[r2SCAN] B2CPu (R-3m), biaxially strained by +4.5% in the (10-10) plane, cell otherwise fixed: density of states N(E) averaged over approximately EF ± 0.4 eV = 0.669 states/eV per atom, electron spin polarization in an energy window around EF = 68.16 %, largest atomic spin magnetic moment = 4.506 Bohr magnetons
[PBEsol] Cu9Ni3PtZn2 (Cm): density of states N(E) averaged over approximately EF ± 0.4 eV = 0.532 states/eV per atom
[r2SCAN] CdGeMg3O6 (R3m): density of states N(E) averaged over approximately EF ± 0.4 eV = 0.271 states/eV per atom
[LAK] Bi4S3 (R-3m): density of states N(E) averaged over approximately EF ± 0.4 eV = 0.134 states/eV per atom
[LAK] AuBiSn (P-43m) (remark: doubtful): density of states N(E) averaged over approximately EF ± 0.4 eV = 0.526 states/eV per atom
[PBEsol] Ag3In4Ni5 (P3m1), +4.5% [11-20] uniaxial strain: density of states N(E) averaged over approximately EF ± 0.4 eV = 0.610 states/eV per atom, σ_uniaxial (tensile > 0) = 2.161 GPa
[PBEsol] Gd2Mn2O7 (C2/m), ε = -3.6% along [100], all other strain components zero: density of states N(E) averaged over approximately EF ± 0.4 eV = 0.322 states/eV per atom, electron spin polarization in an energy window around EF = 82.66 %, largest atomic spin magnetic moment = 6.820 Bohr magnetons, E_strained − E_unstrained = 13.93 meV per atom, σ_uniaxial (tensile > 0) = -8.255 GPa
[PBEsol] Al2CuNiRh2 (Cmmm): density of states N(E) averaged over approximately EF ± 0.4 eV = 0.575 states/eV per atom, energy relative to the ordered Fmm2 structure = -8.772 meV per atom
[PBEsol] Co2FeSi (P4_2/mmc): density of states N(E) averaged over approximately EF ± 0.4 eV = 0.798 states/eV per atom, electron spin polarization in an energy window around EF = -46.87 %, largest atomic spin magnetic moment = 2.708 Bohr magnetons, energy relative to the ordered Fm-3m structure = 51.31 meV per atom; vs lab value: Co2FeSi (L2_1 full Heusler, Fm-3m): ordered moment = 2.6 μB (for Fe, 300 K, XMCD at L2)
[SCAN] Ta2NbGe3C6 (P3m1): density of states N(E) averaged over approximately EF ± 0.4 eV = 0.300 states/eV per atom
[LDA] Co3Mn5Nb3Zn (P3m1): density of states N(E) averaged over approximately EF ± 0.4 eV = 1.215 states/eV per atom, largest atomic spin magnetic moment = 0.000 Bohr magnetons
[LDA] Ti3B2O (C2/m): density of states N(E) averaged over approximately EF ± 0.4 eV = 0.301 states/eV per atom